SrSi2-type BaSi₂, +1% biaxial strain in the (111) plane by DFT (LDA) => average volume per atom 24.4 A^3/atom [experimental value: unstrained BaSi2 (P-3m1): volume 25.20 Å³/atom (diffraction)]
Hf₃Si₂ (space group P4/mbm), +1% biaxial strain in the (001) plane by vdW-DF-cx => average volume per atom 17.8 A^3/atom